compound	space group	method	energy of Mn²⁺'s emission [eV]
Be1 F4 Mg1	I41/a, no. 88	a hybrid's calculation of manganese's light (HSE06 ΔSCF on r²SCAN+U's structure, scaled to measurement)	2.5